[MACE-MPA-0 (machine-learned potential)] intermetallic MnRh₃Zn₄ [P4/mmm], neutral point defect V_Rh (8-fold site), 32-atom simulation cell, with respect to the elemental phases: defect formation enthalpy ΔH_f = 0.8 eV
[LDA] indium aluminum arsenide In₅Al₃As₈ [Pm], neutral point defect V_As (site 8 of 8), cell size N_atoms = 32 (remark: doubtful): total spin moment m_s of the cell = 0.082 Bohr magnetons, largest atomic spin magnetic moment = 0.019 Bohr magnetons
[vdW-DF3-opt1] intermetallic Ta₂Nb₂Ru [I4/mmm] (remark: doubtful: it includes the strain energy of another functional's geometry): E_form = -0.2 eV atom⁻¹
[BEEF-vdW] Ti₃VC₂P₂ [P3m1], point defect W_V, substituted fraction x = 1/4: density of states N(E) averaged over approximately E_F ± 0.4 eV = 0.418 states/eV per atom
[PET-OMat-S (machine-learned potential)] Ti2TaFe [P4/mmm]: volume per atom = 15 Å3/atom
[PET-OMAD-S (machine-learned potential)] barium calcium lanthanum telluride Ba₂CaLaTe₄ [P2/m]: volume per atom = 36 Å3/atom
[HSE] nickel tantalum oxide NiTaO₄ [I4₁md], (100) surface plane, 9.8 Å slab (remark: doubtful: two programs disagree under PBEsol): net magnetization = 0.2 μB per atom
[r2SCAN+D3(BJ)-ATM] MgHg₂SSe₂ [Cmc2₁], (010) surface plane, 10.9 Å slab: surface energy per unit area = 0.4 J/m^2
[r²SCAN] aluminum gallium carbide AlGa₇C₆ [Pm]: E_form = 0.3 eV atom⁻¹
[OFR2] L12 TiCo₃, point defect Sc_Ti, substituted fraction x = 1/8: density of states N(E) averaged over approximately E_F ± 0.4 eV = 1.021 states/eV per atom, spin polarisation near the Fermi level = -63.04 %, total spin moment m_s of the cell = 22.36 Bohr magnetons, largest atomic spin magnetic moment = 1.131 Bohr magnetons
[MACE-MPA-0 (machine-learned potential)] Hf2NiAsP [P63/mmc]: E_form = -1.0 eV atom⁻¹
[r²SCAN] lanthanum zinc germanide La₂Zn₆Ge₃ [P6̄2m]: cell parameter a = 7.672 Å, cell length c = 4.137 Å, mass density = 6.992 g/cc, mean nearest-neighbor separation = 2.645 Å, minimum atomic pair distance r_min = 2.489 Å; vs experiment: a = 7.709, c = 4.15 Å (X-ray powder diffraction)
[rVV10] phosphonium bromide [P4/nmm], atomically thin sheet, 3-layer: calculated band gap = 3.3 eV
[MN12-SX] RbC3O3 [C2/m], neutral C interstitial, 28-atom cell: calculated gap between the highest occupied and lowest unoccupied levels = 0.917 eV
[r2SCAN+SOC] ZrMo₂SiC₄ [P3m1], point defect In_Zr, substituted fraction x = 1/4: density of states N(E) averaged over approximately E_F ± 0.4 eV = 0.381 states/eV per atom
[r2SCAN+D3(BJ)-ATM] rubidium silver indium chloride RbAgInCl₆ [C2], (100) surface plane, 13.8 Å slab: electron affinity (EA) = 6.5 eV
[GGA-PBEsol] NaCaClBr2 [Cmcm]: hole effective mass (harmonic mean over directions) = 1.274 m₀, isotropic shear modulus μ (Hill approximation) = 8.34 GPa, VRH-averaged elastic modulus E = 22.32 GPa, Hill-averaged Poisson ratio = 0.338, polycrystalline P-wave velocity = 3.277 km/s
[r2SCAN+D3(BJ)-ATM] gamma-silver sulfide iodide, point defect Te_I, substituted fraction x = 1/9: total spin moment m_s of the cell = 1 Bohr magnetons, largest atomic spin magnetic moment = 0.195 Bohr magnetons
[PBEsol+DMFT] L21 MnCo₂Al, point defect Cu_Co, x_Cu = 12.5%: largest paramagnetic-state d-shell local moment at long times = 3.240 Bohr magnetons, largest instantaneous d-shell moment m_inst = 3.458 Bohr magnetons
[r²SCAN] intermetallic MgGa₁₂ [Im3̄], (001) surface plane, 3.9 Å slab: E_vac − E_F = 4.3 eV
[r2SCAN+rVV10] intermetallic Sc₃ZrPd₁₂ [P4/mmm]: density of states N(E) averaged over approximately E_F ± 0.4 eV = 0.531 states/eV per atom
[GGA-PBEsol] intermetallic MgCu₃Zn₂ [P6₃/mmc], (101̄0) surface plane, 10.8 Å slab: E_vac − E_F = 4.3 eV
[r2SCAN+D4] magnesium zinc selenide MgZnSe₂ [Cm], neutral point defect V_Mg (site 2 of 4), cell size N_atoms = 32: total spin moment m_s of the cell = 2 Bohr magnetons, largest atomic spin magnetic moment = 0.331 Bohr magnetons
[GGA-PBEsol] intermetallic CrPd₃ [Pm3̄m]: volume per atom = 14 Å3/atom